When HfNbVIrO8 (Pmmm) is calculated with PET-OMat-S (machine-learned potential), the mean atomic volume is 11.8 Å^3/atom.
When CrO6Pb2Zr (Pmm2, no. 25) is calculated with r2SCAN, the largest local magnetic moment (spin contribution) is 2.010 μ_B.
When ordered Ga0.75Al0.25N (Cm, no. 8) ((001) in-plane biaxial strain of +1%) is calculated with PET-OMat-S+D3(BJ) (machine-learned potential), the strain-induced change in total energy is 2.349 meV/atom and the average in-plane stress (tensile positive) is 3.272 GPa.
When VMoGeSi3 (Amm2) is calculated with r2SCAN, the longest Mo–neighbour distance in the first coordination sphere is 2.704 Å.
We ran PBE on Al2As8Ga5In (Cm, no. 8) and found that its mass per unit volume is 4.750 g/cm³, its average nearest-neighbor distance is 2.494 Å, its lattice constant a is 27.87 Å, its b lattice parameter is 4.092 Å, its c is 7.079 Å and its β angle of the conventional unit cell is 104.7 degrees.
When ordered Ga0.75Al0.25As (Amm2, no. 38) (shear strain of +2.25% between the [100] and [010] directions) is calculated with PBEsol, the lowest zone-centre optic mode frequency (negative when imaginary) is 56.13 cm-1.
We ran PET-OMat-S (machine-learned potential) on an isolated sheet of SeSn and found that its lowest zone-centre optic mode frequency (negative when imaginary) is 46.41 cm-1.
We ran PBEsol on Ca3CTe (Pm-3m) and found that its bulk modulus K is 49 GPa.
We ran MACE-MPA-0 (machine-learned potential) on Cu2MgO4Si (P-3m1, no. 164) and found that its G_H is 51.94 GPa, its VRH-averaged elastic modulus E is 138.3 GPa, its elastic stiffness c11 is 197.3 GPa, its elastic stiffness c12 is 83.01 GPa, its elastic stiffness c13 is 99.01 GPa and its elastic stiffness c33 is 303.2 GPa.
We ran WC on B1 SrTe and found that its calculated direct band gap is 2.337 eV. As measured, it has a smallest direct gap of 3.6 eV (optical spectroscopy).
When ordered In1.5Al0.5O3 (R3, no. 146) is calculated with r2SCAN (remark: doubtful: it includes the strain energy of another functional's geometry), the ΔH_f is -2.18 eV/atom.
When rock-salt CdS (Fm-3m) is calculated with PET-OMat-S (machine-learned potential), the v_L (polycrystal) is 4.362 km/s, the aggregate shear-wave velocity V_S is 2.382 km/s and the θ_D^el is 287.4 K. As measured, CdS (hexagonal, P63mc) has a Debye temperature of 215 K. As measured, CdS (hexagonal, class 6mm, P63mc) has a transverse speed of sound of 1800 m/s (piezoelectrically stiffened shear mode v4D). As measured, CdS (hexagonal, point group 6mm, P63mc) has a longitudinal speed of sound of 4500 m/s (single crystal, extensional mode).
We ran GLLB-SC on Na2O6TiW (R3, no. 146) (-0.5% strain applied along the [11-20] axis) and found that its calculated direct band gap is 4.046 eV.
We ran PBEsol+D3(BJ) on H2ZnSO5 (P-1) (-2.4% biaxial strain in the (100) plane) (remark: doubtful: the differences between the cells may be largely numerical noise or rounding) and found that its effective mass of electrons is 0.47 m0.
When Mn3O7P (R3m, no. 160) is calculated with PBE+U, the calculated gap between occupied and unoccupied bands at the sampled k-points (may overestimate the band gap, reported as 0 below 0.1 eV) is 0.00 eV.
When Ba2LaNbO6 (C2/m) (-3% biaxial strain in the (001) plane) is calculated with PBE, the strain-induced change in total energy is 16.19 meV/atom and the average in-plane stress (tensile positive) is -5.375 GPa.
We ran PBE on As3Ga4In3Sb4 (R3m, no. 160) (+3% strain along [0001], no Poisson relaxation) and found that its strain-induced change in total energy is 7.443 meV/atom and its axial stress under uniaxial loading (tensile positive) is 2.598 GPa.
We ran PBEsol on ordered In0.25Ga0.75P (R3m, no. 160) (remark: doubtful) and found that its static dielectric constant is 13.4.
We ran r2SCAN+rVV10 on Ga4N3Sb (P3m1, no. 156) (pressure: 0.5 GPa) and found that its lattice constant a is 3.160 Å, its c is 14.00 Å, its mass per unit volume is 6.070 g/cm³, its average nearest-neighbor distance is 2.041 Å, its d_min(Ga–first shell) is 1.935 Å and its longest Ga–neighbour distance in the first coordination sphere is 1.989 Å.
We ran PBE on pyrite-type MgTe2 (Pa-3, no. 205) and found that its bulk modulus K is 38 GPa.
We ran PET-OMat-S (machine-learned potential) on FeHfSc2 (P4/mmm, no. 123) and found that its elastic stiffness c44 is 29.36 GPa, its VRH Poisson's ratio is 0.329, its v_L (polycrystal) is 4.199 km/s, its aggregate shear-wave velocity V_S is 2.119 km/s and its θ_D^el is 264.3 K.
When Al2AsSb (P-4m2) is calculated with LAK, the lowest zone-centre optic mode frequency (negative when imaginary) is 94.02 cm-1.
We ran PBE on Hf2O6Sn (P-3m1, no. 164) and found that its calculated E_g is 2.71 eV.
When LuO7ScSi2 (C2/c, no. 15) (C2 configuration, 33% heteroatomic pairs) is calculated with HSE06 (remark: doubtful: it includes the strain energy of another functional's geometry), the energy relative to the C2 ordering with 100% unlike pairs is 10.35 meV/atom.
We ran MACE-MPA-0 (machine-learned potential) on Co2NiCu (Pmm2) (-3.6% biaxial strain in the (001) plane) and found that its strain-induced change in total energy is 31.97 meV/atom and its average in-plane stress (tensile positive) is -13.76 GPa.
When Co2PtNiSi4 (Pm) (+1.2% uniaxial strain along [010]) is calculated with SevenNet-l3i5 (machine-learned potential), the mean atomic volume is 12.8 Å^3/atom.
When ordered Sn0.375Si0.125Ge0.5 (P-43m, no. 215) ((001) in-plane biaxial strain of +0.8%) is calculated with GFN1-xTB (tight binding), the strain-induced change in total energy is 0.860 meV/atom and the average in-plane stress (tensile positive) is 0.628 GPa.
We ran WC on AsTe (Fm-3m, no. 225) (remark: doubtful) and found that its density of states within about 0.2 eV of the Fermi energy is 0.573 states/eV per atom and its Fermi velocity averaged over the Fermi surface is 14.36 10⁵ m/s.
We ran AM05 on Co6HfZr2Si6 (C2/m) (-1.6% biaxial strain in the (001) plane) and found that its density of states within about 0.4 eV of the Fermi energy is 0.555 states/eV per atom.
When an isolated sheet of S3Sb2 is calculated with LDA, the effective mass of electrons is 0.20 m0.
When InGaNSb (R3m) (+1% biaxial strain in the (0001) plane) is calculated with PBEsol, the mean atomic volume is 21.6 Å^3/atom.
We ran revPBE on MoP4TaV2 (P-6m2, no. 187) ((0001) in-plane biaxial strain of -2%) and found that its calculated E_g is 0.00 eV.